Crystal	Space group	System	Theory	Remark	Result	experiment
YUBi2	P4/mmm	-	HSE06	-	net magnetic moment 0.7 μB per atom	-
HgTl	Pm$\bar{3}$m, cubic	-	GGA-PBEsol	-	volume 26 Å³ per atom	volume 25.64 Å³/atom (diffraction)
BaCa$_2$Zn$_2$Ga$_2$	R$\bar{3}$m, rhombohedral	neutral interstitial O atom ($\mathrm{O_{i}}$), 28-atom supercell, referenced to the pure elements	HSE06	doubtful: it includes the strain energy of another functional's geometry	formation energy -4.6 eV	-
LaPd6Si4	P-6m2	Ga substituting for Si (9-fold site), 1 in 12	r²SCAN	-	substitution energy -0.1 eV	-
PbSn2Te3	Immm	-	GGA-PBEsol	-	formation energy -0.3 eV per atom	-
AuAgPd$_2$In$_2$	Cm, monoclinic	-	r²SCAN	-	volume 18 Å³ per atom	-
CsLiTlBi	R3m, rhombohedral	-	r²SCAN	-	formation energy -0.5 eV per atom	-
Zr$_2$TiSe$_3$Te$_3$	Cm, monoclinic	-	r2SCAN+D3(BJ)+SOC	-	theoretical band gap 0.0 eV	-
USn$_3$	Pm$\bar{3}$m, cubic	(111) slab, 7.9 Å thick film	LDA	not the ground state; doubtful	net magnetic moment 0.6 μB per atom	-
Ga2TeSe	P3m1	sheet, 2 layers	PBE0@PBE	-	theoretical band gap 2.3 eV	GaTe0.5Se0.5 (alloy, monoclinic, C2/m): band gap 1.8 eV (nanostructure, photoluminescence)
Au$_5$Ag$_4$Zn$_4$	P$\bar{1}$, triclinic	neutral antisite Ag on the Au sublattice (AgAu) (next to 3 Ag, 4 Au and 5 Zn), supercell of 26 atoms	vdW-DF3-opt1	doubtful	density of states within about 0.4 eV of the Fermi level 0.308 states/eV per atom	-
Sc$_2$IrCrO$_8$	Cmmm, orthorhombic	Cl substitutional on O (ClO) (next to 1 Cr and 2 Sc), 6.25% Cl-doped	GGA-PBEsol	-	density of states within about 0.4 eV of the Fermi level 0.432 states/eV per atom; spin polarisation near the Fermi level 1.56 %; net spin moment of the cell 4.925 μB; largest spin moment on one atom 1.199 μB	-
InSb5Se4Te5	-	neutral Sb-on-Se antisite (site 1 of 4) in a sheet, 30-atom cell, from the pure elements	r²SCAN	-	formation energy 1.1 eV	-
V$_2$Al$_3$	C2/m, monoclinic	Ge substitutional on Al ($\mathrm{Ge_{Al}}$) (14-fold site), 5.56% Ge-doped	HSE06	doubtful: the average over energy may be far from the value at the Fermi level itself, and can even change the other way	density of states within about 0.4 eV of the Fermi level 0.235 states/eV per atom	-
Ti$_2$V$_2$Mn	I4/mmm, tetragonal	(101) slab, 11.8 Å thick film	HSE06	-	theoretical band gap 0.0 eV	-
Y$_2$PtTe	R3m, rhombohedral	(11$\bar{2}$0) slab, 6.2 Å thick film	r²SCAN	-	ionization potential 3.3 eV	-